Simulation summary

We ran DD-RSH-CAM on a La-on-W antisite in La<sub>6</sub>WO<sub>12</sub> in R-3, #148 and found that its triple acceptor level (2-/3-) above E<sub>v</sub> is 1.66 eV and its triple acceptor level (2-/3-) below E<sub>c</sub> is 4.02 eV.

We ran hybrid DFT (HSE06) on CoIrCl<sub>6</sub> in P1, #1 and found that its calculated energy band gap of an isolated layer is 1.19 eV.

When the (0 1 0) face of Zr<sub>3</sub>NiIr<sub>2</sub>GaAl<sub>2</sub> in Amm2, #38 (outermost layer half a layer of Al, subsurface ZrNiGa) is calculated with DFT (r2SCAN), the vacuum work function is 4.17 eV.

We ran DFT (r2SCAN) on the (100) surface of Sr3Ir4In4 in I-43m (ending in 2 Ir over 2 In) and found that its vacuum work function is 4.51 eV.

We ran r2SCAN with HSE06 band edges on N on Se's site in BiIrSe in P213 and found that its zero-phonon line energy E<sub>ZPL</sub> for capture of a hole by the defect with charge -1 is 0.66 eV, its reorganization energy for hole capture by the q = -1 defect is 0.52 eV, its average phonon energy ⟨ħω⟩ for hole trapping at a defect of charge -1 is 9 meV, its Huang–Rhys factor (lower bound) for hole capture in the -1 charge state is 57.9 and its classical barrier ΔE<sub>b</sub> for non-radiative hole capture in the -1 charge state is 0.01 eV.

We ran r2SCAN with HSE06 band edges on Sc on Ta's site in B-Ta2O5 in C2/c (in the growth that favours it most) (remark: further charges may be stable) and found that its formation energy at the VBM for charge state 0 is 4.00 eV, its formation energy at the VBM for charge state -1 is 4.92 eV and its formation energy at the VBM for charge state -2 is 6.07 eV.

We ran DFT (r2SCAN) on the (100) surface of Mg6Ga2N in Fm-3m (ending in Mg4N over Mg2Ga2 and, on the other side, ending in Mg2Ga2 over Mg4N) and found that its surface energy averaged over both terminations is 0.93 J/m^2 and its isotropic part of the mean tensile surface stress is 1.2 N/m.

We ran DFT (r2SCAN) on the (110) surface of SrTiO3 in P4mm (ending in half a plane of O over SrTiO, from the bulk band edges) and found that its ionization potential is 6.33 eV. In the lab, SrTiO3 (cubic perovskite, Pm-3m) shows an ionisation energy of 7.5 eV ((001) face, photoelectron spectroscopy).

When interstitial Sc in Sr3Sc2O6 in I4/mmm is calculated with hybrid DFT (HSE06), the triple donor level (3+/2+) above E<sub>v</sub> is 2.99 eV and the triple donor level (3+/2+) below E<sub>c</sub> is 1.05 eV.

We ran DFT (r2SCAN) on In as a dilute alloying solute in molybdenum phosphide (MoP) in P-6m2, #187 (remark: it replaces P; with a chemical potential of -1.42 eV for the replaced atom) and found that its E<sub>sol</sub> relative to the pure solute element is 2.15 eV.

When a native Hf interstitial in Hf<sub>7</sub>ZrO<sub>16</sub> in P-1, #2 is calculated with DD-RSH-CAM (remark: further charges may be stable), the donor level (1+/0) above E<sub>v</sub> is 5.61 eV and the donor level (1+/0) below E<sub>c</sub> is 1.10 eV.

When the (0001) face of Sc<sub>6</sub>O in P-31m, #162 (outermost layer 3 Sc, subsurface O) is calculated with DFT (r2SCAN), the Δz of surface Sc (positive away from the slab center) is -0.01 Å.

When a Bi-on-Se antisite in orthorhombic bismuth selenide (4c lattice site at (0.22, 0.25, 0.3) in reduced coordinates) is calculated with r2SCAN+rVV10 with HSE06 band edges (remark: further charges may be stable), the zero-phonon line energy E<sub>ZPL</sub> for capture of a hole by the defect with charge -1 is 0.83 eV, the reorganization energy for hole capture by the q = -1 defect is 0.26 eV, the average phonon energy ⟨ħω⟩ for hole trapping at a defect of charge -1 is 12 meV, the Huang–Rhys factor (lower bound) for hole capture in the -1 charge state is 21.2, the classical barrier ΔE<sub>b</sub> for non-radiative hole capture in the -1 charge state is 0.32 eV and the peak emission energy E<sub>em</sub> for hole capture at charge -1 (if radiative) is 0.57 eV.

When the (1 1 0) face of Ba<sub>3</sub>Bi<sub>4</sub>O<sub>12</sub> in Im-3m, #229 (outermost layer half a layer of Ba<sub>2</sub>Bi<sub>2</sub>, subsurface O) is calculated with DFT (r2SCAN), the surface energy σ is 1.18 J/m^2.

When the (001) surface of Eu2CdAs2 in Cmc21 (ending in half a plane of Eu over Cd) is calculated with r2SCAN+rVV10, the vacuum work function is 2.44 eV.

We ran hybrid DFT (HSE06) on the (1 0 1) face of Ag<sub>2</sub>InAlSe<sub>4</sub> in I-4, #82 (outermost layer Se, subsurface Al, Se and In, from the bulk band edges) and found that its ionization potential is 6.29 eV.

We ran hybrid DFT (HSE06) on the (1 0 0) face of chromium pentafluoride (CrF<sub>5</sub>) in Pbcm, #57 (outermost layer F, subsurface 2 F, from the bulk band edges) and found that its ionization potential is 10.93 eV.

When a Ca vacancy in calcium peroxide (CaO<sub>2</sub>) in C2/c, #15 (chemical potentials set by the host's decomposition products) is calculated with r2SCAN with HSE06 band edges (remark: further charges may be stable), the formation energy at the VBM for charge state +1 is 1.62 eV, the formation energy at the VBM for charge state 0 is 2.26 eV, the formation energy at the VBM for charge state -1 is 3.44 eV and the formation energy at the VBM for charge state -2 is 4.96 eV.

When a native Mo interstitial in zirconium molybdate (ZrMo<sub>2</sub>O<sub>8</sub>) in C2/m, #12 is calculated with r2SCAN+rVV10 with HSE06 band edges (remark: further charges may be stable), the transition level (6+/5+) above E<sub>v</sub> is 1.38 eV, the transition level (6+/5+) below E<sub>c</sub> is 2.91 eV, the transition level (5+/4+) above E<sub>v</sub> is 1.99 eV, the transition level (5+/4+) below E<sub>c</sub> is 2.30 eV, the transition level (4+/3+) above E<sub>v</sub> is 2.62 eV and the transition level (4+/3+) below E<sub>c</sub> is 1.67 eV.

We ran r2SCAN with HSE06 band edges on a Li atom occupying a Sr lattice site in alpha-strontium metasilicate (Wyck. 8f, x/a = 0.09, y/b = 0.24, z/c = 0.5) (remark: further charges may be stable) and found that its 300 K emission peak width (FWHM) for capture of a CBM electron by the 0 charge state is 0.79 eV.

When the (10-10) face of BiFeIrO<sub>6</sub> in P-31c, #163 (outermost layer BiO<sub>2</sub> (out of BiIrO<sub>4</sub>), subsurface IrO<sub>2</sub> (out of BiIrO<sub>4</sub>) and 2 O) is calculated with DFT (r2SCAN), the surface energy σ is 0.85 J/m^2.

When a complex of a Si atom occupying a Ga lattice site and a Sc atom occupying a Ga lattice site in wurtzite gallium nitride in P6<sub>3</sub>mc, #186 is calculated with hybrid DFT (HSE06), the magnetic moment (q = +1) is 0 Bohr magnetons.

When N vacancy in CaGeN2 in I-42d is calculated with r2SCAN with HSE06 band edges (remark: The perfect crystal gains by a distortion that a defect or a carrier set off in another calculation, so it is probably unstable at 0 K, and these numbers are for the undistorted form), the triple donor level (3+/2+) above E<sub>v</sub> is 0.41 eV, the triple donor level (3+/2+) below E<sub>c</sub> is 3.62 eV, the double donor level (2+/1+) above E<sub>v</sub> is 0.44 eV, the double donor level (2+/1+) below E<sub>c</sub> is 3.58 eV, the donor level (1+/0) above E<sub>v</sub> is 2.32 eV and the donor level (1+/0) below E<sub>c</sub> is 1.71 eV.

When H at an interstitial site in Ba<sub>4</sub>La<sub>3</sub>F<sub>17</sub> in P1, #1 is calculated with r2SCAN with HSE06 band edges (remark: further charges may be stable), the transition level (1+/1-) above E<sub>v</sub> is 4.72 eV and the transition level (1+/1-) below E<sub>c</sub> is 3.56 eV.

We ran r2SCAN+U on the (0 0 1) face of Sr<sub>2</sub>Co(BO<sub>3</sub>)<sub>2</sub> in C2/m, #12 (outermost layer Sr, subsurface 2 O, from the bulk band edges) and found that its ionization potential is 4.03 eV.

We ran r2SCAN+rVV10 on the (010) surface of AgZnGaTe3 in Cm (ending in AgZnGaTe3 over AgZnGaTe3) and found that its surface energy σ is 0.37 J/m^2.

When interstitial H in LiAlGe in F-43m (in the growth that favours it most) is calculated with r2SCAN with HSE06 band edges, the formation energy at the VBM for charge state +1 is 1.82 eV and the formation energy at the VBM for charge state -1 is 2.19 eV.

When a complex of H at an interstitial site and a B atom occupying a Mg lattice site in periclase (magnesium oxide) is calculated with PBE0, the transition level (2+/0) above E<sub>v</sub> is 3.70 eV.

We ran r2SCAN with HSE06 band edges on a native S interstitial in PbFCl-type NdSF (at the allowed chemical potentials that minimize its formation energy) and found that its formation energy with the Fermi level at midgap is 3.15 eV.

When Sb vacancy in La3Cu3Sb4 in I-43d is calculated with r2SCAN with HSE06 band edges, the acceptor level (0/1-) above E<sub>v</sub> is 0.32 eV and the acceptor level (0/1-) below E<sub>c</sub> is 0.22 eV.

We ran DFT (r2SCAN) on the (0 1 1) face of YZr<sub>3</sub>Ir<sub>2</sub> in Pmc2<sub>1</sub>, #26 (outermost layer ZrIr, subsurface Y and, on the other side, outermost layer YZrIr, subsurface Zr) and found that its surface energy averaged over both terminations is 1.73 J/m^2 and its isotropic part of the mean tensile surface stress is 2.0 N/m.

When Cu vacancy in Cu2BeSnSe4 in I-4 (site 2a at 0 0 0) is calculated with r2SCAN with HSE06 band edges, the acceptor level (0/1-) above E<sub>v</sub> is 0.06 eV and the acceptor level (0/1-) below E<sub>c</sub> is 1.14 eV.